## Pt3Ag2 (space group P1, triclinic), Mg on the Ag site (site 3 of 4), sublattice concentration 1/12
r2SCAN results
lattice parameter a: 4.892 Å
lattice constant b: 4.886 Å
lattice parameter c: 7.449 Å
⟨dNN⟩ (dopant site, 12-fold coordination): 2.807 Å
volume change per atom: -0.285 %

## MoSSe, two-dimensional (2D) nanosheet
r2SCAN results
lattice parameter a: 3.250 Å
vertical height h between the lowest and highest atoms: 3.207 Å

## Sc4Ga3Si (space group Pmm2, orthorhombic)
r2SCAN results
lattice parameter a: 3.799 Å
lattice constant b: 4.053 Å
lattice parameter c: 10.11 Å

## SrMgAuAg (space group R3m), Hf substituting for Sr, 1 in 13
r2SCAN results
lattice parameter a: 4.706 Å
lattice parameter c: 15.32 Å
⟨dNN⟩ (dopant site, 14-fold coordination): 3.176 Å
volume change per atom: -3.596 %

## FeCo11Ni3Cu3 (space group P31m, trigonal), intermediate pair configuration
r2SCAN results
lattice parameter a: 4.292 Å
lattice parameter c: 24.46 Å
shortest Fe···Fe pair distance d_min: 3.970 Å

## Sr4PSe2 (space group P21/m, monoclinic), C on the P site, sublattice concentration 1/4
r2SCAN results
lattice parameter a: 4.295 Å
lattice constant b: 14.60 Å
lattice parameter c: 7.493 Å
⟨dNN⟩ (dopant site, 6-fold coordination): 2.837 Å
volume change per atom: -1.740 %

## TiV5Sb2 (space group P-4m2, tetragonal), In on the Sb site, sublattice concentration 1/8
r2SCAN results
lattice parameter a: 4.965 Å
lattice parameter c: 4.952 Å
⟨dNN⟩ (dopant site, 12-fold coordination): 2.791 Å
volume change per atom: 0.335 %

## Ba5Pd2Sn (space group Fmmm, orthorhombic)
PBEsol results
lattice parameter a: 12.06 Å
lattice constant b: 12.06 Å
lattice parameter c: 15.75 Å

## ordered In0.25Ga0.75Se (space group P2/m, monoclinic)
HSE06+D3 results
lattice parameter a: 6.633 Å
lattice constant b: 3.821 Å
lattice parameter c: 16.66 Å
density ρ: 5.033 g/cm^3
average distance from each atom to its closest neighbor: 2.478 Å
lattice parameter β (conventional cell): 90.26 degrees

## Co7NiB8 (space group Pm, monoclinic)
r2SCAN results
lattice parameter a: 5.217 Å
lattice constant b: 3.014 Å
lattice parameter c: 7.738 Å

## Nb5Pd2 (space group I4/mmm, tetragonal)
r2SCAN results
lattice parameter a: 3.302 Å
lattice parameter c: 22.02 Å

## GaAl3P4 (space group Pmm2), under -0.75% of biaxial strain in the (100) plane ({110} on the underlying cubic axes)
PBEsol results
lattice parameter a: 3.885 Å
lattice constant b: 7.673 Å
lattice parameter c: 5.415 Å

## Hf2NbC3 (space group P-3m1, trigonal), Ta on the Hf site, sublattice concentration 1/8
r2SCAN results
lattice parameter a: 3.228 Å
lattice parameter c: 7.903 Å
⟨dNN⟩ (dopant site, 6-fold coordination): 2.258 Å
volume change per atom: -0.957 %

## Y2PdIn8 (space group P4/mmm), Ga substituting for In (site 1 of 3), 1 in 24
r2SCAN results
lattice parameter a: 4.654 Å
lattice parameter c: 11.96 Å
⟨dNN⟩ (dopant site, 12-fold coordination): 3.228 Å
volume change per atom: -0.861 %

## Ti3Ta2Ru4Co (space group P4mm, tetragonal)
r2SCAN results
lattice parameter a: 3.056 Å
lattice parameter c: 15.67 Å
density ρ: 11.00 g/cm^3
average distance from each atom to its closest neighbor: 2.654 Å
smallest interatomic separation: 2.587 Å

## platinum ditelluride, Sn on the Pt site in a sheet, sublattice concentration 1/12
HSE06 results
lattice parameter a: 3.974 Å
vertical height h between the lowest and highest atoms: 3.008 Å
⟨dNN⟩ (dopant site, 6-fold coordination): 2.903 Å
ΔA_atom/A_atom: 0.327 %

## NbCrGaC (space group P63mc, hexagonal)
r2SCAN results
lattice parameter a: 3.028 Å
lattice parameter c: 12.84 Å

## YAsTe (space group Pnma, orthorhombic), Sb on the Te site, sublattice concentration 1/8
r2SCAN results
lattice parameter a: 18.32 Å
lattice constant b: 4.072 Å
lattice parameter c: 4.101 Å
⟨dNN⟩ (dopant site, 5-fold coordination): 3.136 Å
volume change per atom: -0.737 %

## CaNi4O8 (space group R-3m, rhombohedral), Ag on the Ni site (site 1 of 2), sublattice concentration 1/8
PBEsol results
lattice parameter a: 5.729 Å
lattice parameter c: 16.64 Å
⟨dNN⟩ (dopant site, 6-fold coordination): 2.116 Å
volume change per atom: 4.550 %

## orthorhombic zinc tin nitride (space group Pna21, orthorhombic)
r2SCAN results
lattice parameter a: 5.854 Å
lattice constant b: 6.738 Å
lattice parameter c: 5.480 Å
density ρ: 6.518 g/cm^3
average distance from each atom to its closest neighbor: 2.051 Å
smallest interatomic separation: 2.047 Å
experiment: ZnSnN2 (Pna21): a = 5.954 Å (film, synchrotron XRD, on the paper's own axes)

## Al6BP7 (space group R3m, rhombohedral)
r2SCAN results
lattice parameter a: 3.789 Å
lattice parameter c: 65.39 Å

## InAl5AsSb5 (space group P3m1, trigonal), Pb on the Al site (site 1 of 5), sublattice concentration 1/20
r2SCAN results
lattice parameter a: 4.386 Å
lattice parameter c: 21.41 Å
⟨dNN⟩ (dopant site, 4-fold coordination): 2.920 Å
volume change per atom: 1.582 %

## ordered Ta0.125Nb0.875As0.375P0.625 (space group C2, monoclinic)
r2SCAN results
lattice parameter a: 10.68 Å
lattice constant b: 11.56 Å
lattice parameter c: 4.785 Å

## MnFeAl2 (space group I-4m2, tetragonal), Ga on the Al site (site 2 of 2), sublattice concentration 1/18
r2SCAN results
lattice parameter a: 3.664 Å
lattice parameter c: 7.940 Å
⟨dNN⟩ (dopant site, 12-fold coordination): 2.667 Å
volume change per atom: -0.007 %

## MgVO3 (space group Cmcm, orthorhombic), Ni on the vanadium site, with 25% nickel
r2SCAN results
lattice parameter a: 5.251 Å
lattice constant b: 10.09 Å
lattice parameter c: 5.229 Å
mean distance between the dopant and the closest atom: 1.732 Å
volume change per atom: -0.143 %

## MgCo2P2 (space group I4/mmm), Fe substituting for Co, 1 in 10
r2SCAN results
lattice parameter a: 3.726 Å
lattice parameter c: 9.029 Å
⟨dNN⟩ (dopant site, 4-fold coordination): 2.174 Å
volume change per atom: 0.099 %

## Ti2Ir2Co2ZnGa (space group P-4m2, tetragonal)
r2SCAN results
lattice parameter a: 4.236 Å
lattice parameter c: 5.969 Å

## orthorhombic black phosphorus, substitutional Bi impurity, sublattice concentration 1/24
r2SCAN+D3(BJ) results
lattice parameter a: 3.331 Å
lattice constant b: 10.78 Å
lattice parameter c: 4.502 Å
⟨dNN⟩ (dopant site, 3-fold coordination): 2.642 Å
volume change per atom: 4.293 %

## magnesium sulfide (space group P63mc, hexagonal)
r2SCAN results
lattice parameter a: 4.004 Å
lattice parameter c: 19.51 Å
density ρ: 2.073 g/cm^3
average distance from each atom to its closest neighbor: 2.447 Å
smallest interatomic separation: 2.444 Å
experiment: MgS (Fm-3m): density 2.68 g/cm³ (pycnometry)

## brownmillerite-type dicalcium aluminate, Hg on the Al site (4-fold site), sublattice concentration 1/8
r2SCAN results
lattice parameter a: 14.98 Å
lattice constant b: 5.337 Å
lattice parameter c: 5.206 Å
⟨dNN⟩ (dopant site, 4-fold coordination): 2.195 Å
volume change per atom: 2.531 %

## Ag6Zn6Sn (space group C2/m, monoclinic), Ga on the Zn site (site 1 of 2), sublattice concentration 1/12
r2SCAN results
remark: doubtful: a label or description may not fit the structure that was computed
lattice parameter a: 10.99 Å

## δ-WN (space group P-6m2), B substituting for N, 12.5% B
r2SCAN results
lattice parameter a: 2.879 Å
lattice parameter c: 2.865 Å
⟨dNN⟩ (dopant site, 6-fold coordination): 2.195 Å
volume change per atom: 0.988 %